- SnMgO₂ (space group P4mm, tetragonal): rVV10 atomic volume 18.1 Å3/atom
- ordered PbZr₀.₅Ti₀.₅O₃ (space group P4mm, tetragonal): LDA atomic volume 13.0 Å3/atom
- Cd2SSe (space group P3m1): r2SCAN atomic volume 27.2 Å3/atom
- MnCo₄Ni₃ (space group P4̄m2, tetragonal): PET-OMat-S (machine-learned potential) atomic volume 11.0 Å3/atom
- ordered Ge₀.₅Si₀.₅O₂ (space group P321, trigonal): SevenNet-l3i5 (machine-learned potential) atomic volume 17.2 Å3/atom
- ZrSn₂S₆ (space group C2/m, monoclinic), (001) plane strained biaxially by -0.75%: r2SCAN+D3(BJ) atomic volume 22.8 Å3/atom
- Ti₂CN (space group P4/mmm, tetragonal): PET-MAD-S 1.6 (machine-learned potential) atomic volume 9.9 Å3/atom
- Bi₂Te₃ (space group R3̄m, rhombohedral): LDA atomic volume 32.9 Å3/atom; vs observed: volume 33.87 Å³/atom (diffraction)
- HfNbO₄ (space group P4̄m2, tetragonal), pressure: 20 GPa: PBEsol atomic volume 9.7 Å3/atom
- GaAl₂As₃ (space group Cmcm, orthorhombic): PBE atomic volume 23.0 Å3/atom
- zinc-blende ZrC (space group F-43m): PBEsol atomic volume 16.0 Å3/atom; vs observed: ZrC (Fm-3m): volume 12.98 Å³/atom (298 K, diffraction)
- In₂TaVO₈ (space group Amm2, orthorhombic): PBEsol atomic volume 14.2 Å3/atom
- GeHfO₄ (space group P3̄m1, trigonal), pressure: 2 GPa: PBE (remark: doubtful) atomic volume 25.4 Å3/atom; vs observed: GeHfO4 (I41/a) at ambient pressure: volume 10.34 Å³/atom (diffraction)
- CaCo₂Zn₉ (space group P6/mmm, hexagonal): PBEsol atomic volume 14.6 Å3/atom
- CaMg₂Sb₂ (space group P3̄m1, trigonal), uniaxial [11̄00] strain of +1.2%: PBEsol atomic volume 27.9 Å3/atom; vs observed: unstrained CaMg2Sb2 (P-3m1): volume 28.51 Å³/atom (diffraction)
- Co₂FeGa (space group Fm3̄m, cubic): LDA atomic volume 10.9 Å3/atom; vs observed: volume 11.80 Å³/atom (diffraction)